fcc scandium dihydride was studied in DFT-r2SCAN, where its density equals 2.89 g/cm³, its energy above competing phases equals -33 meV/atom, its cohesive energy equals 3.65 eV/atom and its states at Fermi level equals 0.22 per eV per atom. As measured, it has a density of 2.851 g/cm³ (CaF2 type, 298 K).
Within DFT-r2SCAN, NaNiH3 [Pm-3m] is found to have a volume of 7.8 Å³/atom.
Within DFT-PBEsol, A15 Nb3Sn [Pm-3n] is found to have a volume of 18.2 Å³/atom. Experiment gives it a volume of 18.42 Å³/atom (diffraction).
CsCu2TaSe4 [Ama2] was studied in r2SCAN+rVV10, where its magnetic moment equals 0.00 μB/atom.
hafnium nitride chloride [Pmmn] was studied in r2SCAN+D4, where its density equals 6.46 g/cm³ and its energy above competing phases equals 28 meV/atom.
HgTl2SiSe4 [I-42m] was studied in r2SCAN+rVV10, where its density equals 7.39 g/cm³, its energy above competing phases equals -1 meV/atom and its cohesive energy equals 3.11 eV/atom. When it is measured, the density is 7.39 g/cm³ (tetragonal, X-ray density).
Al3Mg [Pm-3m] was studied in PET-OMat, quasi-harmonic to first order (on a structure that the potential relaxed and DFT didn't), where its mean linear thermal expansion at 300 K by a learned potential equals 25.8 10⁻⁶/K, its mean Grüneisen parameter at 300 K by a learned potential equals 2.10, its thermal expansion along a at 300 K by a learned potential equals 25.8 10⁻⁶/K, its thermal expansion along b at 300 K by a learned potential equals 25.8 10⁻⁶/K and its thermal expansion along c at 300 K by a learned potential equals 25.8 10⁻⁶/K.
NaZnSb [P4/nmm] was studied in DFT-r2SCAN, where its magnetic moment equals 0.00 μB/atom.
Within DFT-r2SCAN, Al2NiCe [Cmcm] is found to have a formation energy of -0.58 eV/atom.
InLa3 [P63/mmc] was studied in DFT-PBE, where its density equals 6.70 g/cm³, its energy above competing phases equals 10 meV/atom, its cohesive energy equals 4.05 eV/atom and its states at Fermi level equals 1.61 per eV per atom.
In3ZnSr [I4mm] was studied in linear response in r2SCAN, where its electron-phonon coupling λ in r2SCAN equals 0.29.
Within G0W0 with spin-orbit coupling, NaKTe [P63/mmc] is found to have a calculated band gap of 3.35 eV.
Within DFT-r2SCAN, RuCeC2 [Cmcm] is found to have a density of 8.24 g/cm³, an energy above competing phases of -42 meV/atom, a cohesive energy of 6.68 eV/atom and a states at Fermi level of 0.50 per eV per atom.
Within r2SCAN+rVV10, TlLaTe2 [R-3m] is found to have a formation energy of -1.32 eV/atom.
O3-ScNaO2 was studied in DFT-r2SCAN, where its volume equals 11.6 Å³/atom. Experimentally, ScNaO2 (R-3m) has a volume of 11.77 Å³/atom (diffraction).
Within DFT-r2SCAN, hafnium lead carbide MAX phase is found to have a density of 13.32 g/cm³, an energy above competing phases of -40 meV/atom, a cohesive energy of 6.51 eV/atom and a states at Fermi level of 0.36 per eV per atom.